Relaxed structures from a DFT study of Fe on Si's site in ZrSiO4 (I41/amd)

They can include metastable forms and reference structures, such as a clean host or a free molecule. Learned potentials proposed many of the starting structures, and made any amorphous part.

A periodic cell (FeO64Si15Zr16, charge -4), relaxed in HSE06 with forces of up to 0.22 eV/Å left:
96
Lattice="6.6226 -6.6226 5.988 6.6226 6.6226 5.988 -6.6226 -6.6226 5.988" pbc="T T T"
O -1.216 -1.646 2.668
O 1.225 -1.599 2.671
Si 0.003 -1.634 3.729
Zr 3.344 1.65 3.881
O 3.311 -2.866 4.161
O 3.372 -0.45 4.199
O 0.025 -2.869 4.781
O -0.039 -0.483 4.866
Zr -0.1 -4.972 5.188
Si 3.311 -1.668 5.244
O -1.995 -4.974 5.483
O -4.494 -4.961 5.57
O 4.478 -4.986 5.589
O 2.09 -4.967 5.671
O 4.595 1.658 5.716
O 2.156 1.702 5.84
O 2.091 -1.657 6.304
O 4.51 -1.625 6.316
Si 3.318 -4.966 6.722
Zr -0.005 -1.674 6.716
Zr 6.601 -1.736 6.663
Zr 6.612 5.066 6.682
Si 3.401 1.669 6.831
O 6.381 -3.648 6.909
O 6.478 -6.258 6.953
O 0 -6.194 7.144
O -0.009 -3.744 7.149
O 6.706 0.434 7.114
O 6.704 2.888 7.117
Si -4.253 -4.941 7.194
O 3.355 -6.186 7.792
O 3.348 -3.739 7.784
O -3.36 -6.193 7.852
O -3.317 -3.727 7.855
O 3.395 0.422 7.853
O 3.419 2.905 7.865
Fe 7.06 -4.906 8.15
Zr 3.335 -8.268 8.241
Zr -3.314 -8.213 8.23
Si 0.005 -4.971 8.215
Zr 3.329 -1.657 8.237
Si 6.698 1.66 8.165
O -1.214 -8.23 8.609
O 1.233 -8.226 8.61
O -1.217 -1.691 8.622
O 1.227 -1.699 8.614
O 7.839 -1.739 8.637
O 5.399 -1.654 8.662
O 5.464 1.651 9.19
O -1.19 -4.979 9.313
O 1.237 -4.963 9.272
O 7.884 1.656 9.272
O 5.406 -4.942 9.464
Si 0.01 -8.235 9.669
O 7.982 -5.166 9.686
Zr 3.489 -4.962 9.732
Si 0.009 -1.686 9.681
Si 6.628 -1.687 9.709
Zr 9.936 1.655 9.736
Zr 3.419 1.659 9.85
O 3.313 -9.46 10.14
O 3.301 -0.468 10.134
O 9.922 -0.453 10.142
O 3.318 -7.057 10.16
O 3.315 -2.871 10.157
O 9.954 -2.871 10.188
O 0.01 -9.473 10.671
O 0.007 -0.451 10.691
O 0.007 -7.042 10.758
O 0.005 -2.884 10.761
O 6.641 -2.861 10.825
O 6.658 -0.46 10.767
Si 3.316 -8.274 11.228
Zr 0.071 -4.961 11.194
Zr 6.638 -4.985 11.208
Si 3.316 -1.653 11.225
Si 9.932 -1.646 11.232
Zr -0.021 -11.58 11.267
O 2.121 -4.961 11.648
O 4.542 -4.975 11.739
O 2.1 -8.299 12.291
O 4.527 -8.27 12.301
O 4.537 -1.658 12.285
O 11.142 -1.668 12.295
O 2.107 -1.635 12.296
O 8.722 -1.648 12.302
Zr 6.627 -1.646 12.698
Si 3.303 -4.964 12.754
O 6.639 -6.201 13.168
O 6.629 -3.728 13.169
O 3.285 -6.194 13.81
O 3.294 -3.734 13.809
Zr 3.308 -8.333 14.217
Si 6.657 -4.964 14.229
O 5.405 -4.969 15.267
O 7.88 -4.96 15.273

A periodic cell (FeO64Si15Zr16, charge -4, net moment 2 μB), relaxed in HSE06 with forces of up to 0.11 eV/Å left:
96
Lattice="6.6226 -6.6226 5.988 6.6226 6.6226 5.988 -6.6226 -6.6226 5.988" pbc="T T T"
O -1.217 -1.664 2.673
O 1.231 -1.602 2.676
Si 0.005 -1.64 3.727
Zr 3.346 1.654 3.885
O 3.316 -2.865 4.161
O 3.377 -0.449 4.194
O 0.028 -2.87 4.785
O -0.033 -0.477 4.855
Zr -0.102 -4.973 5.19
Si 3.316 -1.665 5.242
O -1.998 -4.972 5.486
O -4.505 -4.959 5.579
O 4.476 -4.983 5.589
O 2.09 -4.967 5.673
O 4.599 1.654 5.721
O 2.161 1.688 5.846
O 2.094 -1.654 6.3
O 4.512 -1.615 6.316
Si 3.318 -4.967 6.724
Zr 0.001 -1.672 6.709
Zr 6.61 -1.723 6.658
Zr 6.616 5.047 6.665
Si 3.406 1.664 6.837
O 6.427 -6.308 6.925
O 6.356 -3.618 6.902
O 0.001 -6.192 7.146
O -0.004 -3.746 7.148
O 6.705 0.431 7.116
O 6.703 2.878 7.118
Si -4.292 -4.937 7.205
O 3.357 -6.187 7.795
O 3.353 -3.74 7.786
O -3.395 -6.189 7.858
O -3.342 -3.729 7.86
O 3.398 0.418 7.859
O 3.418 2.901 7.869
Zr 3.342 -8.272 8.238
Zr -3.318 -8.212 8.228
Si 0.01 -4.97 8.216
Fe 6.994 -4.881 8.166
Zr 3.338 -1.656 8.237
Si 6.696 1.654 8.169
O -1.212 -8.226 8.606
O 1.236 -8.221 8.605
O -1.212 -1.701 8.612
O 1.234 -1.711 8.603
O 7.847 -1.713 8.644
O 5.402 -1.647 8.668
O 5.461 1.647 9.193
O -1.185 -4.977 9.313
O 1.242 -4.966 9.273
O 7.881 1.653 9.276
O 5.41 -4.944 9.47
Si 0.013 -8.239 9.664
O 7.997 -5.093 9.685
Zr 3.486 -4.963 9.737
Si 0.015 -1.694 9.667
Si 6.632 -1.68 9.711
Zr 9.931 1.656 9.735
Zr 3.415 1.657 9.853
O 3.311 -9.462 10.141
O 3.302 -0.467 10.138
O 9.931 -0.451 10.143
O 3.324 -7.057 10.16
O 3.321 -2.872 10.158
O 9.962 -2.867 10.185
O 0.015 -9.477 10.663
O 0.017 -0.455 10.666
O 0.01 -7.044 10.754
O 0.01 -2.892 10.751
O 6.642 -2.859 10.823
O 6.658 -0.456 10.774
Si 3.321 -8.275 11.227
Zr 0.073 -4.965 11.2
Zr 6.648 -4.978 11.216
Si 3.321 -1.654 11.225
Si 9.934 -1.646 11.232
Zr -0.021 -11.591 11.265
O 2.126 -4.963 11.645
O 4.547 -4.97 11.744
O 2.105 -8.296 12.289
O 4.532 -8.274 12.299
O 4.54 -1.654 12.288
O 11.14 -1.685 12.295
O 2.11 -1.641 12.292
O 8.722 -1.647 12.3
Zr 6.63 -1.646 12.695
Si 3.305 -4.962 12.756
O 6.643 -6.2 13.168
O 6.634 -3.73 13.172
O 3.286 -6.194 13.81
O 3.291 -3.732 13.81
Zr 3.308 -8.331 14.219
Si 6.657 -4.966 14.233
O 5.401 -4.97 15.267
O 7.876 -4.965 15.282

A periodic cell (FeO64Si15Zr16, charge -4, net moment 2 μB), relaxed in HSE06 with forces of up to 0.14 eV/Å left:
96
Lattice="6.6226 -6.6226 5.988 6.6226 6.6226 5.988 -6.6226 -6.6226 5.988" pbc="T T T"
O -1.138 -1.621 2.653
O 1.267 -1.626 2.695
Si 0.032 -1.643 3.741
Zr 3.26 1.669 3.787
O 3.315 -2.869 4.176
O 3.333 -0.438 4.175
O 0.016 -2.881 4.803
O 0.018 -0.462 4.855
Zr 0 -4.967 5.24
Si 3.317 -1.651 5.241
O -4.504 -4.985 5.623
O 4.505 -4.951 5.622
O -2.084 -4.984 5.678
O 2.087 -4.954 5.675
O 4.551 1.641 5.68
O 2.113 1.649 5.796
O 2.098 -1.651 6.303
O 4.532 -1.634 6.303
Si -3.325 -4.998 6.738
Si 3.325 -4.936 6.737
Zr -0.006 -1.664 6.734
Zr 6.636 -1.711 6.692
Zr 6.609 5.016 6.689
Si 3.362 1.629 6.787
O 6.637 -6.278 6.885
O 6.614 -3.662 6.89
O -0.016 -6.17 7.139
O 0.017 -3.764 7.137
O 6.617 0.44 7.169
O 6.63 2.868 7.169
O -3.343 -6.232 7.785
O 3.348 -6.105 7.826
O -3.345 -3.825 7.823
O 3.34 -3.701 7.781
O 3.368 0.395 7.837
O 3.391 2.806 7.871
Zr -3.326 -8.266 8.235
Zr 3.33 -8.26 8.235
Si 0 -4.966 8.234
Fe 6.619 -4.979 8.234
Zr 3.325 -1.67 8.233
Si 6.623 1.654 8.233
O -1.261 -8.222 8.631
O 1.151 -8.2 8.597
O -1.154 -1.737 8.595
O 1.259 -1.714 8.63
O 7.765 -1.69 8.644
O 5.359 -1.688 8.685
O -1.214 -4.974 9.297
O 1.213 -4.961 9.298
O 5.421 1.639 9.329
O 7.825 1.672 9.33
O 7.931 -4.973 9.58
O 5.314 -4.949 9.582
Si -0.026 -8.228 9.682
Si 0.024 -1.707 9.68
Si 6.594 -1.67 9.73
Zr 9.927 1.65 9.733
Zr 3.32 1.662 9.735
Zr 3.363 -4.981 9.779
O 3.317 -9.52 10.191
O 3.297 -7.056 10.188
O 3.29 -2.874 10.165
O 9.949 -2.878 10.185
O 3.309 -0.443 10.164
O 9.929 -0.416 10.187
O -0.008 -9.478 10.672
O 0.006 -0.457 10.667
O -0.015 -7.039 10.787
O 0.013 -2.896 10.787
O 6.607 -2.847 10.847
O 6.609 -0.43 10.792
Zr 0.001 -11.591 11.211
Si 3.318 -8.285 11.229
Zr 0.001 -4.968 11.227
Zr 6.622 -4.966 11.245
Si 3.306 -1.661 11.229
Si 9.929 -1.65 11.227
O 2.072 -4.954 11.67
O 4.511 -4.961 11.788
O 2.089 -8.264 12.27
O 4.552 -8.282 12.269
O 2.093 -1.678 12.293
O 4.524 -1.658 12.295
O 8.695 -1.651 12.267
O 11.157 -1.671 12.268
Zr 6.631 -1.648 12.723
Si 3.26 -4.942 12.776
O 6.631 -6.199 13.171
O 6.616 -3.737 13.171
O 3.254 -3.707 13.826
O 3.231 -6.121 13.86
Zr 3.293 -8.297 14.221
Si 6.623 -4.968 14.221
O 5.392 -4.96 15.27
O 7.853 -4.972 15.271

A periodic cell (FeO64Si15Zr16, charge +2, net moment 2 μB), relaxed in DD-RSH-CAM with forces of up to 0.19 eV/Å left:
96
Lattice="6.6226 -6.6226 5.988 6.6226 6.6226 5.988 -6.6226 -6.6226 5.988" pbc="T T T"
O -1.201 -1.625 2.639
O 1.199 -1.618 2.637
Si -0.001 -1.624 3.724
Zr 3.467 1.649 3.795
O 3.317 -2.859 4.165
O 3.302 -0.434 4.171
O -0.002 -0.351 4.737
O 0.002 -2.82 4.815
Zr 0 -4.96 5.229
Si 3.302 -1.651 5.241
O -4.562 -5.012 5.696
O -2.12 -4.967 5.671
O 2.119 -4.968 5.673
O 4.563 -5.009 5.695
O 4.548 1.648 5.69
O 2.118 1.652 5.728
O 2.091 -1.646 6.315
O 4.517 -1.635 6.304
Si -3.328 -4.976 6.749
Si 3.329 -4.974 6.749
Zr 0.001 -1.681 6.744
Zr 6.623 -1.599 6.667
Zr 6.623 4.815 6.686
Si 3.332 1.651 6.777
O 6.625 -3.643 6.912
O 0 -6.162 7.126
O 6.613 -6.248 7.056
O 0 -3.76 7.137
O 6.624 0.443 7.173
O 6.624 2.829 7.176
O -3.347 -6.174 7.839
O 3.353 -6.172 7.839
O -3.346 -3.774 7.834
O 3.346 -3.773 7.834
O 3.343 0.444 7.847
O 3.353 2.862 7.842
Zr -3.314 -8.289 8.23
Zr 3.315 -8.29 8.231
Si 0 -4.965 8.201
Fe 6.62 -4.8 8.187
Zr 3.315 -1.657 8.227
Si 6.623 1.628 8.264
O -1.211 -8.208 8.611
O 1.212 -8.207 8.611
O -1.207 -1.692 8.642
O 1.207 -1.693 8.643
O 5.415 -1.706 8.639
O 7.831 -1.705 8.639
O -1.186 -4.974 9.296
O 1.187 -4.974 9.296
O 5.421 1.645 9.338
O 7.825 1.645 9.338
O 7.917 -4.955 9.473
O 5.33 -4.945 9.48
Si 0.001 -8.225 9.673
Si 0 -1.669 9.718
Si 6.624 -1.68 9.709
Zr 3.331 1.646 9.749
Zr 3.156 -4.974 9.783
Zr 9.915 1.646 9.753
O 3.313 -0.466 10.149
O 9.934 -0.464 10.149
O 3.305 -9.483 10.153
O 3.322 -7.055 10.159
O 3.306 -2.891 10.163
O 9.94 -2.893 10.163
O 0.001 -9.454 10.692
O 6.623 -2.959 10.721
O 0.001 -7.036 10.778
O 0 -2.902 10.792
O 0.001 -0.466 10.781
O 6.623 -0.49 10.806
Zr 0.001 -11.528 11.1
Si 3.322 -8.274 11.228
Zr 0 -4.985 11.249
Si 3.311 -1.669 11.227
Si 9.936 -1.669 11.225
Zr 6.624 -4.971 11.416
O 2.075 -4.974 11.677
O 4.506 -4.971 11.718
O 2.109 -8.256 12.293
O 4.531 -8.269 12.304
O 2.092 -1.669 12.296
O 4.521 -1.676 12.298
O 8.727 -1.675 12.298
O 11.153 -1.668 12.295
Zr 6.624 -1.626 12.709
Si 3.291 -4.97 12.766
O 6.623 -6.181 13.181
O 6.624 -3.742 13.173
O 3.279 -6.177 13.835
O 3.269 -3.761 13.832
Zr 3.308 -8.281 14.221
Si 6.624 -4.958 14.235
O 5.407 -4.953 15.288
O 7.839 -4.954 15.289

A periodic cell (FeO64Si15Zr16, net moment 4 μB), relaxed in DD-RSH-CAM with forces of up to 0.12 eV/Å left:
96
Lattice="6.6226 -6.6226 5.988 6.6226 6.6226 5.988 -6.6226 -6.6226 5.988" pbc="T T T"
O -1.193 -1.615 2.649
O 1.219 -1.649 2.675
Si 0.003 -1.651 3.742
Zr 3.331 1.64 3.772
O 3.317 -2.87 4.172
O 3.331 -0.455 4.162
O -0.005 -2.868 4.809
O -0.031 -0.459 4.836
Zr -0.001 -4.967 5.239
Si 3.31 -1.658 5.241
O 4.509 -4.999 5.643
O -4.509 -4.935 5.644
O -2.099 -4.963 5.671
O 2.1 -4.972 5.67
O 2.119 1.664 5.708
O 4.535 1.65 5.672
O 2.096 -1.651 6.308
O 4.514 -1.637 6.318
Si -3.316 -4.971 6.738
Si 3.317 -4.964 6.738
Zr -0.01 -1.664 6.728
Zr 6.608 -1.636 6.707
Zr 6.639 4.946 6.707
Si 3.333 1.66 6.76
O 6.749 -6.206 7.002
O 6.497 -3.729 7.002
O 0.003 -6.174 7.151
O -0.002 -3.761 7.15
O 6.619 0.449 7.163
O 6.626 2.861 7.162
O -3.318 -6.186 7.806
O 3.352 -6.16 7.83
O -3.352 -3.774 7.83
O 3.319 -3.75 7.805
O 3.33 0.451 7.832
O 3.342 2.873 7.829
Zr -3.307 -8.283 8.231
Zr 3.322 -8.269 8.235
Si 0 -4.967 8.227
Fe 6.623 -4.968 8.233
Zr 3.308 -1.652 8.235
Si 6.623 1.655 8.241
O -1.203 -8.261 8.636
O 1.218 -8.248 8.639
O -1.218 -1.687 8.639
O 1.204 -1.675 8.635
O 7.816 -1.698 8.638
O 5.405 -1.663 8.662
O -1.206 -4.971 9.306
O 1.207 -4.964 9.305
O 5.416 1.658 9.317
O 7.83 1.653 9.317
O 7.861 -5.094 9.466
O 5.385 -4.841 9.466
Si 0.006 -8.258 9.708
Si -0.005 -1.677 9.707
Si 6.62 -1.661 9.73
Zr 9.927 1.647 9.738
Zr 3.319 1.664 9.741
Zr 3.291 -4.952 9.763
O 3.322 -9.472 10.143
O 9.924 -0.463 10.143
O 3.311 -7.057 10.16
O 3.293 -2.858 10.15
O 9.935 -2.877 10.16
O 3.306 -0.441 10.161
O 0.009 -9.471 10.759
O -0.005 -7.055 10.796
O 0.005 -2.88 10.795
O 6.655 -2.854 10.824
O -0.009 -0.464 10.759
O 6.628 -0.443 10.797
Zr 0.001 -11.591 11.176
Si 3.305 -8.272 11.227
Zr 0.002 -4.967 11.228
Si 3.313 -1.654 11.228
Si 9.941 -1.663 11.228
Zr 6.623 -4.968 11.281
O 2.088 -4.963 11.661
O 4.505 -4.976 11.697
O 2.091 -8.278 12.295
O 4.505 -8.289 12.312
O 2.109 -1.675 12.305
O 4.527 -1.661 12.295
O 11.155 -1.656 12.296
O 8.741 -1.646 12.313
Si 3.291 -4.973 12.749
Zr 6.631 -1.649 12.715
O 6.621 -6.181 13.156
O 6.626 -3.754 13.157
O 3.281 -6.185 13.816
O 3.294 -3.763 13.82
Zr 3.302 -8.289 14.221
Si 6.623 -4.968 14.222
O 5.41 -4.97 15.288
O 7.837 -4.965 15.287

A periodic cell (FeO64Si15Zr16, charge -1, net moment 5 μB), relaxed in DD-RSH-CAM with forces of up to 0.14 eV/Å left:
96
Lattice="6.6226 -6.6226 5.988 6.6226 6.6226 5.988 -6.6226 -6.6226 5.988" pbc="T T T"
O -1.211 -1.633 2.667
O 1.212 -1.633 2.669
Si 0 -1.653 3.736
Zr 3.293 1.655 3.8
O 3.311 -2.863 4.169
O 3.324 -0.452 4.168
O 0 -2.87 4.807
O 0 -0.465 4.835
Zr -0.001 -4.967 5.239
Si 3.312 -1.656 5.24
O -4.503 -4.967 5.645
O 4.503 -4.968 5.644
O -2.097 -4.967 5.674
O 2.098 -4.968 5.672
O 4.537 1.655 5.685
O 2.12 1.655 5.758
O 2.104 -1.656 6.311
O 4.517 -1.644 6.312
Si -3.315 -4.968 6.744
Si 3.315 -4.967 6.743
Zr -0.001 -1.663 6.723
Zr 6.624 -1.674 6.678
Zr 6.624 4.985 6.678
Si 3.344 1.655 6.781
O 6.623 -6.264 6.952
O 6.622 -3.671 6.952
O 0 -6.171 7.147
O 0.001 -3.764 7.146
O 6.623 0.447 7.165
O 6.622 2.863 7.165
O -3.334 -6.179 7.811
O 3.335 -6.178 7.812
O -3.335 -3.756 7.812
O 3.335 -3.756 7.811
O 3.35 0.442 7.847
O 3.351 2.869 7.846
Zr -3.321 -8.269 8.232
Zr 3.322 -8.268 8.235
Si 0 -4.967 8.233
Fe 6.623 -4.967 8.233
Zr 3.322 -1.666 8.235
Si 6.623 1.655 8.236
O -1.213 -8.24 8.622
O 1.214 -8.24 8.621
O -1.214 -1.695 8.622
O 1.214 -1.695 8.621
O 5.412 -1.679 8.657
O 7.834 -1.68 8.656
O -1.208 -4.967 9.303
O 1.209 -4.968 9.303
O 5.419 1.655 9.321
O 7.827 1.656 9.321
O 5.327 -4.967 9.516
O 7.919 -4.968 9.516
Si 0.001 -8.246 9.687
Si 0 -1.689 9.687
Si 6.623 -1.66 9.725
Zr 3.318 1.655 9.747
Zr 9.928 1.655 9.743
Zr 3.33 -4.967 9.791
O 3.313 -9.486 10.156
O 3.3 -7.073 10.156
O 3.3 -2.861 10.156
O 9.946 -2.861 10.157
O 3.312 -0.449 10.156
O 9.933 -0.45 10.156
O 0 -9.471 10.709
O 0 -0.464 10.709
O 0 -7.054 10.783
O 0 -2.881 10.783
O 6.624 -2.848 10.823
O 6.624 -0.442 10.795
Zr 0.001 -11.59 11.196
Si 3.311 -8.278 11.227
Zr 0.001 -4.968 11.227
Si 3.311 -1.656 11.228
Si 9.935 -1.656 11.228
Zr 6.622 -4.968 11.261
O 2.087 -4.967 11.674
O 4.504 -4.967 11.747
O 2.106 -8.267 12.299
O 4.518 -8.28 12.299
O 2.106 -1.668 12.299
O 4.519 -1.656 12.299
O 8.728 -1.655 12.3
O 11.139 -1.668 12.3
Zr 6.622 -1.65 12.71
Si 3.279 -4.967 12.769
O 6.623 -6.188 13.163
O 6.624 -3.747 13.163
O 3.272 -6.182 13.834
O 3.273 -3.753 13.835
Zr 3.302 -8.289 14.221
Si 6.623 -4.967 14.222
O 5.403 -4.967 15.281
O 7.843 -4.967 15.281

A periodic cell (FeO64Si15Zr16, charge -2, net moment 4 μB), relaxed in DD-RSH-CAM with forces of up to 0.25 eV/Å left:
96
Lattice="6.6226 -6.6226 5.988 6.6226 6.6226 5.988 -6.6226 -6.6226 5.988" pbc="T T T"
O -1.215 -1.623 2.674
O 1.216 -1.623 2.675
Si 0 -1.645 3.734
Zr 3.26 1.655 3.819
O 3.311 -2.862 4.17
O 3.33 -0.456 4.17
O 0 -2.873 4.796
O 0 -0.476 4.85
Zr 0.001 -4.968 5.24
Si 3.311 -1.657 5.24
O -4.491 -4.967 5.629
O 4.493 -4.968 5.629
O -2.094 -4.967 5.683
O 2.095 -4.968 5.684
O 4.542 1.655 5.694
O 2.126 1.655 5.807
O 2.104 -1.657 6.309
O 4.512 -1.638 6.31
Si -3.323 -4.968 6.746
Si 3.324 -4.967 6.746
Zr 0.001 -1.663 6.714
Zr 6.622 -1.71 6.66
Zr 6.623 5.019 6.661
Si 3.362 1.655 6.799
O 6.624 -6.281 6.874
O 6.623 -3.654 6.875
O 0 -6.169 7.141
O 0.001 -3.766 7.141
O 6.623 0.446 7.169
O 6.623 2.864 7.169
O -3.345 -6.183 7.805
O 3.346 -6.182 7.806
O -3.345 -3.753 7.805
O 3.345 -3.753 7.805
O 3.372 0.439 7.861
O 3.372 2.871 7.861
Zr -3.331 -8.26 8.233
Zr 3.332 -8.259 8.234
Si 0.001 -4.967 8.236
Fe 6.623 -4.968 8.234
Zr 3.331 -1.676 8.232
Si 6.623 1.655 8.232
O -1.215 -8.218 8.607
O 1.216 -8.218 8.607
O -1.216 -1.717 8.607
O 1.216 -1.717 8.607
O 5.408 -1.69 8.663
O 7.838 -1.69 8.662
O -1.21 -4.967 9.298
O 1.211 -4.968 9.298
O 5.421 1.655 9.327
O 7.824 1.655 9.327
O 5.309 -4.967 9.594
O 7.937 -4.967 9.594
Si 0 -8.228 9.669
Si 0 -1.707 9.668
Si 6.623 -1.668 9.722
Zr 3.365 -4.967 9.807
Zr 3.318 1.655 9.754
Zr 9.927 1.655 9.755
O 3.313 -9.485 10.158
O 3.294 -7.078 10.158
O 3.294 -2.856 10.158
O 9.951 -2.856 10.158
O 3.313 -0.45 10.158
O 9.933 -0.45 10.158
O 0 -9.464 10.66
O 0 -0.471 10.66
O 0 -7.048 10.774
O 0 -2.886 10.774
O 6.623 -2.837 10.839
O 6.623 -0.44 10.784
Zr 0 -11.59 11.213
Si 3.313 -8.279 11.228
Zr 0 -4.967 11.226
Zr 6.622 -4.968 11.243
Si 3.313 -1.655 11.228
Si 9.934 -1.655 11.228
O 2.081 -4.967 11.682
O 4.497 -4.967 11.795
O 2.111 -8.261 12.297
O 4.518 -8.28 12.298
O 2.111 -1.674 12.298
O 4.519 -1.655 12.298
O 8.728 -1.655 12.298
O 11.135 -1.674 12.297
Zr 6.623 -1.648 12.702
Si 3.261 -4.967 12.787
O 6.623 -6.192 13.169
O 6.623 -3.743 13.169
O 3.25 -6.183 13.849
O 3.251 -3.752 13.849
Zr 3.293 -8.298 14.222
Si 6.623 -4.967 14.222
O 5.398 -4.967 15.275
O 7.847 -4.967 15.275

A periodic cell (FeO64Si15Zr16, charge -4), relaxed in DD-RSH-CAM with forces of up to 0.29 eV/Å left:
96
Lattice="6.6226 -6.6226 5.988 6.6226 6.6226 5.988 -6.6226 -6.6226 5.988" pbc="T T T"
O -1.208 -1.649 2.668
O 1.221 -1.598 2.678
Si 0.003 -1.638 3.729
Zr 3.325 1.643 3.9
O 3.315 -2.861 4.165
O 3.371 -0.457 4.205
O 0.026 -2.865 4.78
O -0.045 -0.494 4.866
Zr -0.086 -4.972 5.179
Si 3.311 -1.67 5.247
O -1.978 -4.978 5.456
O -4.485 -4.962 5.566
O 4.475 -4.991 5.589
O 2.107 -4.968 5.672
O 4.589 1.653 5.719
O 2.173 1.698 5.86
O 2.097 -1.657 6.303
O 4.503 -1.622 6.317
Zr 6.603 -1.734 6.647
Si 3.326 -4.968 6.725
Zr -0.005 -1.678 6.712
Zr 6.614 5.066 6.668
Si 3.412 1.668 6.842
O 6.474 -6.28 6.923
O 6.364 -3.631 6.873
O -0.003 -6.185 7.145
O -0.011 -3.752 7.149
O 6.705 0.44 7.109
O 6.705 2.874 7.111
Si -4.248 -4.919 7.193
O 3.357 -6.179 7.796
O -3.302 -3.719 7.85
O 3.351 -3.748 7.787
O -3.378 -6.185 7.87
O 3.404 0.426 7.861
O 3.428 2.899 7.872
Zr 3.342 -8.268 8.241
Zr -3.317 -8.204 8.232
Si -0.005 -4.971 8.217
Fe 6.997 -4.88 8.178
Zr 3.336 -1.657 8.238
Si 6.703 1.657 8.16
O -1.206 -8.226 8.604
O 1.229 -8.222 8.604
O -1.206 -1.694 8.616
O 1.225 -1.702 8.608
O 7.832 -1.744 8.637
O 5.406 -1.655 8.666
O 5.479 1.649 9.184
O -1.19 -4.978 9.317
O 1.221 -4.965 9.272
O 7.883 1.653 9.265
O 5.394 -4.936 9.485
Si 0.012 -8.232 9.66
O 7.971 -5.145 9.726
Zr 3.482 -4.962 9.74
Si 0.013 -1.692 9.671
Si 6.629 -1.686 9.709
Zr 9.934 1.655 9.739
Zr 3.422 1.657 9.853
O 3.318 -9.451 10.142
O 3.304 -0.478 10.135
O 9.925 -0.464 10.143
O 3.322 -7.062 10.159
O 3.316 -2.865 10.161
O 9.951 -2.87 10.192
O 0.017 -9.464 10.658
O 0.011 -0.464 10.677
O 0.008 -7.051 10.753
O 0.01 -2.88 10.754
O 6.638 -2.851 10.826
O 6.662 -0.466 10.767
Zr -0.025 -11.585 11.242
Si 3.319 -8.272 11.228
Zr 0.068 -4.962 11.191
Zr 6.635 -4.986 11.225
Si 3.319 -1.653 11.226
Si 9.932 -1.65 11.233
O 2.123 -4.963 11.651
O 4.526 -4.975 11.743
O 2.108 -8.296 12.287
O 4.521 -8.267 12.3
O 4.532 -1.652 12.286
O 11.136 -1.672 12.293
O 2.117 -1.636 12.295
O 8.73 -1.65 12.303
Zr 6.629 -1.643 12.696
Si 3.297 -4.963 12.759
O 6.637 -6.192 13.168
O 6.627 -3.735 13.171
O 3.284 -6.185 13.815
O 3.292 -3.739 13.812
Zr 3.31 -8.337 14.219
Si 6.652 -4.964 14.228
O 5.411 -4.97 15.27
O 7.863 -4.962 15.274

A periodic cell (FeO64Si15Zr16, charge -4, net moment 4 μB), relaxed in DD-RSH-CAM with forces of up to 0.16 eV/Å left:
96
Lattice="6.6226 -6.6226 5.988 6.6226 6.6226 5.988 -6.6226 -6.6226 5.988" pbc="T T T"
O -1.206 -1.643 2.672
O 1.22 -1.578 2.674
Si 0.007 -1.633 3.73
Zr 3.317 1.65 3.892
O 3.321 -2.854 4.167
O 3.362 -0.449 4.203
O 0.034 -2.864 4.777
O -0.033 -0.487 4.867
Zr -0.086 -4.971 5.182
Si 3.314 -1.662 5.246
O -4.467 -4.971 5.532
O -1.97 -4.973 5.455
O 4.472 -4.988 5.582
O 2.104 -4.967 5.676
O 4.589 1.654 5.72
O 2.175 1.689 5.878
O 2.102 -1.656 6.303
O 4.508 -1.604 6.313
Zr 6.613 -1.713 6.64
Si 3.327 -4.969 6.725
Zr 0.001 -1.684 6.705
Zr 6.615 5.048 6.652
O 6.328 -3.61 6.849
Si 3.418 1.665 6.849
O 6.418 -6.305 6.872
O -0.003 -6.185 7.146
O -0.007 -3.754 7.149
O 6.701 0.441 7.113
O 6.701 2.871 7.113
Si -4.218 -4.93 7.158
O 3.361 -6.181 7.796
O 3.36 -3.749 7.787
O -3.348 -6.189 7.864
O -3.283 -3.723 7.857
O 3.416 0.424 7.867
O 3.435 2.898 7.875
Zr 3.348 -8.269 8.24
Zr -3.315 -8.197 8.233
Si -0.007 -4.97 8.217
Fe 6.864 -4.883 8.196
Zr 3.344 -1.658 8.236
Si 6.702 1.657 8.164
O -1.198 -8.23 8.605
O 1.235 -8.216 8.598
O -1.198 -1.698 8.608
O 1.234 -1.716 8.598
O 7.836 -1.745 8.641
O 5.412 -1.664 8.668
O 5.481 1.649 9.19
O -1.184 -4.977 9.324
O 1.22 -4.966 9.274
O 7.88 1.654 9.271
O 5.362 -4.957 9.545
Si 0.023 -8.234 9.655
Si 0.023 -1.699 9.658
Si 6.634 -1.685 9.713
Zr 9.921 1.656 9.746
O 7.965 -5.078 9.75
Zr 3.446 -4.966 9.764
Zr 3.428 1.656 9.843
O 3.326 -9.449 10.136
O 3.318 -0.483 10.13
O 9.933 -0.465 10.145
O 3.311 -7.063 10.167
O 3.31 -2.869 10.167
O 9.955 -2.869 10.193
O 0.04 -9.466 10.65
O 0.031 -0.467 10.652
O 0.015 -7.054 10.752
O 0.014 -2.881 10.75
O 6.631 -2.849 10.832
O 6.666 -0.462 10.767
Zr -0.018 -11.595 11.203
Si 3.323 -8.278 11.229
Zr 0.057 -4.963 11.194
Si 3.323 -1.652 11.226
Si 9.933 -1.651 11.233
Zr 6.641 -4.98 11.263
O 2.118 -4.964 11.653
O 4.519 -4.971 11.769
O 2.112 -8.306 12.288
O 4.526 -8.265 12.297
O 4.534 -1.659 12.288
O 11.135 -1.689 12.292
O 2.118 -1.63 12.292
O 8.73 -1.65 12.3
Zr 6.631 -1.636 12.692
Si 3.287 -4.963 12.772
O 6.634 -6.195 13.172
O 6.626 -3.734 13.175
O 3.274 -6.186 13.823
O 3.279 -3.739 13.822
Zr 3.313 -8.347 14.221
Si 6.651 -4.965 14.227
O 5.408 -4.969 15.266
O 7.863 -4.965 15.267
